KRuF$_6$ (R-3m) by HSE06@PBE -> net spin moment 0.38 Bohr magnetons per atom
TiO (P6$_3$/mmc) by DFT (PBEsol) -> theoretical density 5.671 g/cm^3, average distance from each atom to its closest neighbor 2.136 Å, a 2.747 Å, c 5.721 Å, mean bond length between the O site and its 6 nearest neighbours 2.136 Å; vs experiment: TiO (phase not stated): density 4.95 g/cm³ (cubic)
hexagonal Li$_3$P (P6$_3$/mmc) by DFT (PBEsol) -> a 4.201 Å, c 7.505 Å, theoretical density 1.500 g/cm^3, average distance from each atom to its closest neighbor 2.458 Å, longest P bond length in the first coordination shell 2.726 Å; vs experiment: a = 4.273, c = 7.594 Å (Na3As type), density 1.43 g/cm³ (hexagonal)
CsCl-type MgY by MEAM (force field) (remark: without LO-TO splitting) -> highest Γ-point phonon frequency 159 cm-1
Li$_8$Se$_3$S (Pm-3m) by DFT (PBEsol) -> E$_{form}$ -1.28 eV per atom
MgZnSe2 (P3m1) by PET-MAD-S 1.6 (machine-learned potential) -> bulk modulus B$_0$ 53 GPa
Sr2ZnN2 (I4/mmm) by DFT (PBEsol) (remark: doubtful) -> effective mass of electrons 0.34 m_0
half-Heusler ScNiSb by hybrid DFT (HSE06) -> calculated band gap 0.41 eV; vs experiment: band gap 0.38 eV (Arrhenius fit of resistivity)
β-Si$_3$N$_4$ (P6$_3$/m), starting from the P63 structure by HSE06+D3(BJ) -> calculated band gap 5.78 eV; vs experiment: Si3N4 (amorphous): band gap 5.0 eV (298 K)
YScInN$_3$ (P3m1) by PBE0 -> calculated band gap 2.96 eV
SrCa$_3$S$_4$ (Pm-3m) by DFT (PBEsol) -> Voigt–Reuss–Hill shear modulus 39.44 GPa, Hill-averaged Young's modulus 96.78 GPa, Γ-point frequency of the computational cell's topmost phonon branch 267.9 cm-1, mixing energy relative to CaS and SrS in the Fm-3m structure 24.28 meV atom⁻¹, Poisson's ratio (Voigt–Reuss–Hill average) 0.227, longitudinal sound speed in the polycrystalline material 6.144 km/s
Pb$_4$Te$_3$S (Pm-3m) by DFT (PBE) -> V/N 33.8 Å^3/atom
Al2GaN3 (Immm) by DFT (PBEsol) -> theoretical density 5.295 g/cm^3, average distance from each atom to its closest neighbor 2.030 Å, a 2.904 Å, lattice parameter b 4.106 Å, c 8.716 Å, mean bond length between the Al site and its 6 nearest neighbours 2.042 Å
alpha-MgH$_2$, uniaxially strained by -1% along [110] by DFT (PBEsol) -> calculated minimum direct band gap 4.372 eV
zinc-blende ZnS (F-43m) by PBEsol on HSE06 bands + SOC -> orientation-averaged electron mobility at 300 K 459.4 cm² V⁻¹ s⁻¹, mean mobility of electrons parallel to the strained plane at T = 300 K 459.4 cm² V⁻¹ s⁻¹, electron drift mobility at 300 K, perpendicular to the strain plane 459.4 cm² V⁻¹ s⁻¹, μ$_p$ at 300 K (isotropic average) 47.65 cm² V⁻¹ s⁻¹, mean in-plane hole mobility at 300 K (plane of strain) 47.65 cm² V⁻¹ s⁻¹, hole mobility perpendicular to the strained plane at 300 K 47.65 cm² V⁻¹ s⁻¹; vs experiment: electron mobility 180 cm²/(V s) (sphalerite, 298 K), hole mobility 10 cm²/(V s) (β, zincblende)
cubic perovskite CsCaF$_3$ by DFT (PBE) -> Voigt–Reuss–Hill shear modulus 27.05 GPa, Hill-averaged Young's modulus 68.18 GPa, C$_{11}$ 92.50 GPa, C$_{12}$ 24.80 GPa, C$_{44}$ 23.28 GPa; vs experiment: shear modulus 30.6 GPa (Voigt average of measured elastic constants), C11 102 GPa, C12 25.3 GPa, C44 25.5 GPa